{"formula": "AgBiSCl₂", "sg": "Cmcm", "xc": "HSE06", "computed electronic band gap [eV]": 2.03}
{"formula": "tetragonal BaCN₂", "case": "start: r²SCAN", "xc": "GW (G₀W₀@r2SCAN)", "computed electronic band gap [eV]": 4.66}
{"formula": "Na₂BeTiO₄ (sodium beryllium titanium oxide)", "sg": "I4̄", "xc": "HSE06", "computed electronic band gap [eV]": 6.31}
{"formula": "Li2MgPb3", "sg": "P-3m1", "xc": "r2SCAN", "computed electronic band gap [eV]": 0.00}
{"formula": "CuPt-ordered Ga₀.₅Al₀.₅As", "sg": "R3m", "xc": "HSE06", "computed electronic band gap [eV]": 1.72}
{"formula": "BaPdH₃ (barium palladium hydride)", "sg": "I4/mcm", "xc": "PBEsol", "computed electronic band gap [eV]": 0.00}
{"formula": "Cs3RhClF5", "sg": "Cm", "xc": "QSGW", "computed electronic band gap [eV]": 7.35}
{"formula": "Li₂SrV₂O₇ (lithium strontium vanadium oxide)", "sg": "I4/mmm", "xc": "HSE06", "computed electronic band gap [eV]": 1.20}
{"formula": "intermetallic ScTiCuBe₃", "sg": "R3m", "xc": "r2SCAN", "computed electronic band gap [eV]": 0.00}
{"formula": "Li₂CaMnF₆ (lithium calcium manganese fluoride)", "sg": "R3", "xc": "r2SCAN+U", "computed electronic band gap [eV]": 4.68}
{"formula": "RaAsS₃", "sg": "C2/m", "xc": "HSE06", "computed electronic band gap [eV]": 2.62}
{"formula": "Rb₂AlBO₄", "sg": "F4̄3m", "xc": "HSE06", "computed electronic band gap [eV]": 6.45}
{"formula": "Zr₂HS₃Br₃", "sg": "Cm", "xc": "GW (G₀W₀@r2SCAN)", "computed electronic band gap [eV]": 2.63}
{"formula": "LiGe₂P₃", "sg": "Imm2", "xc": "HSE06+D3", "computed electronic band gap [eV]": 1.01}
{"formula": "CsAgCl2", "sg": "R-3m", "xc": "HSE06", "computed electronic band gap [eV]": 4.03, "lab value": "CsAgCl2 (Cmcm): optical gap 4.17 eV (powder, UV-vis spectrum)"}
{"formula": "Na₂MgSnS₄ (sodium magnesium tin sulfide)", "sg": "P2/m", "xc": "DD-r2SCANH with spin-orbit coupling", "computed electronic band gap [eV]": 2.22}